Compound; Space group; expt.; Theory; Calculated band gap [eV]
diboron trioxide-I; -; band gap = 9.0 eV (α, hexagonal); HSE; 8.4
GdPaPt₂; P2₁/m, No. 11; -; r²SCAN; 0.0
AsBeNa; P6₃/mmc, No. 194; -; DD-r2SCANH with spin-orbit coupling; 2.2
FeRe₂O₈ (ferrous perrhenate); C2/m, No. 12; -; r2SCAN+U; 1.9
AuBr₂Rb₃; I4/mmm, No. 139; -; HSE; 3.5
Na₂PdS₂; Cmc2₁, No. 36; -; r2SCANh; 1.9
Br₆GeHf; R3, No. 146; -; HSE06+D3; 3.6
CsORb; Pnma, No. 62; -; r²SCAN; 2.7
F₆InKTl₂; P2₁/c, No. 14; -; HSE; 5.5
AuCuI₄; P4₂/mcm, No. 132; -; HSE; 1.1
CsF₆KZr; F4̄3m, No. 216; -; r2SCAN0; 10.6
CaCuFS; P4/nmm, No. 129; -; HSE; 2.8
CdF₆Fe₂; C2/c, No. 15; -; HSE; 2.8
TaON; I41md; TaON (P21/c): band gap = 2.5 eV; HSE; 2.6
Br₆Na₃Sc; P3̄1c, No. 163; -; GGA-PBE; 3.4
double perovskite InO₆SbSr₂; -; band gap = 4.2 eV (powder, diffuse reflectance); an optimally tuned hybrid with spin-orbit coupling; 4.3